Computed values

reaction SiCH3(a) → CH3(a) + Si(a) on CoSi2(111) (Si termination) / r2SCAN+rVV10//rev-vdW-DF2 (remark: not checked against measurements) / surface reaction energy ΔE, each adsorbate in its own cell: 0.53 eV
F-doped SnO2 (P42/mnm, 3.12% of O sites substituted, 1.7×10²¹ cm⁻³), periodically repeated neutral dopants, lattice constants fixed at the undoped r2SCAN values, no SOC / r2SCAN (remark: the same calculation in HSE06 missed its lab check) / absorption-edge blueshift of the pristine host in the rigid-band approximation (RBA) at equivalent electron doping: 1.818 eV / optical effective mass m*_opt from rigidly filling the undoped host's conduction band with as many electrons: 0.454 m₀ / unscreened ħω_p (undoped host, rigid bands, same electron concentration): 2.29 eV
monoclinic P21/c HfO2 with 3.12% cation-site Sr doping and 1.56% of O sites vacant for charge compensation, epitaxially strained to the (111) plane of the polar phase at +3% biaxial strain, in its own lowest-energy orientation, single Hf31SrO63 SQS / LDA (remark: not checked against measurements) / shortest lattice parameter of the pseudocubic cell: 4.922 Å / bpc (apc ≤ bpc ≤ cpc): 5.090 Å / longest cell edge in the pseudocubic setting: 5.290 Å
perovskite phase of CaZrO3, single-domain P21/c phase at 0 K, (111) thin film with +2% in-plane biaxial strain, axes apc ≤ bpc ≤ cpc, strain held fixed / PBEsol (remark: not checked against measurements) / avg. static dielectric constant κ: 47.7 / through-thickness static relative permittivity: 47.4 / εa(0): 33.6 / static dielectric constant along b: 33.6 / static permittivity parallel to the c axis: 75.9
the gas-phase reaction ZrCl3(NMe2) → ZrCl3 + NMe2 / r2SCAN-D4//PBE0-D3(BJ) (remark: not checked against measurements) / BDE_298: 359.5 kJ/mol
amorphous SiO2 with 4.1 OH/nm², gain peak (mostly the Si-H stretch of SiH3 bonded to O; the 3rd highest in wavenumber of 3 such) in the infrared difference spectrum (after less before, reacting groups only, field normal to the surface, 20 cm-1 line width) of the step O-H* + SiH3(NiPr2) → O-SiH3* + HNiPr2, cell area 1.5 nm² / r2SCAN+rVV10 (remark: such values missed their lab check in r2SCAN+rVV10; one small patch, and a learned potential made the glass; the product may have lower forms) / harmonic vibrational frequency: 2169 cm⁻¹
gaseous BH3(NH3)⁺, doublet, cation of: amminetrihydridoboron / ωB97X-D3(BJ) / highest Hirshfeld spin population of any monatomic H ligand on the central B atom: 0.22 / spin population on the ammine ligand from Hirshfeld analysis: 0.06
cubic Nb [Im-3m], Ta on Nb's site at the 1/2⟨111⟩ screw dislocation, 1/2⟨111⟩ dislocation, line along ⟨111⟩, one defect every 8.5 Å along the dislocation / r2SCAN on PBEsol geometries (remark: this method missed its lab check in other metals; only the best place tried, as it's hardly bound or is repelled) / binding energy to the dislocation (positive = attractive): -0.01 eV
hexagonal VB2 / r2SCAN / a-axis length: 2.985 Å / c lattice constant: 3.013 Å; vs experiment: a = 2.99, c = 3.054 Å (polycrystal, X-ray diffraction)
non-crystalline InGaZnO4 formed by cooling at 270 kelvin per picosecond, O atom (bonded to 2 In and 1 Ga at 1.83 to 2.30 Å), defect-free, melt-quenched sample 4 / r2SCAN with semicore states (remark: such values missed their lab check; a learned potential made the glass) / ¹⁷O NMR quadrupolar coupling parameter C_Q: 5.39 MHz
HfCl4 adsorbed on hydroxylated tetragonal SrTiO3(001), SrO-ended, with 3.3 OH that bridge two Sr and 3.3 lattice OH per nm², coverage 0.83 per nm², intact / r2SCAN+rVV10 (remark: the real surface's reconstruction is left out; the surface is metastable, as it has a lower form; a bond of the surface opens) / shortest Cl-Sr bond length between adsorbate and surface: 2.93 Å / shortest Hf-O bond length between adsorbate and surface: 2.03 Å / largest Hf-Cl bond length change upon adsorption: 0.192 Å
S at the Σ5 (210)[001] symmetric tilt grain boundary in fcc Ir, most stable site, one solute atom per 0.83 nm² / r2SCAN / minimum S-Ir distance from the solute: 2.21 Å / QTAIM charge of the S solute: -0.23 e / Voronoi volume VV of solute S: 15.5 Å3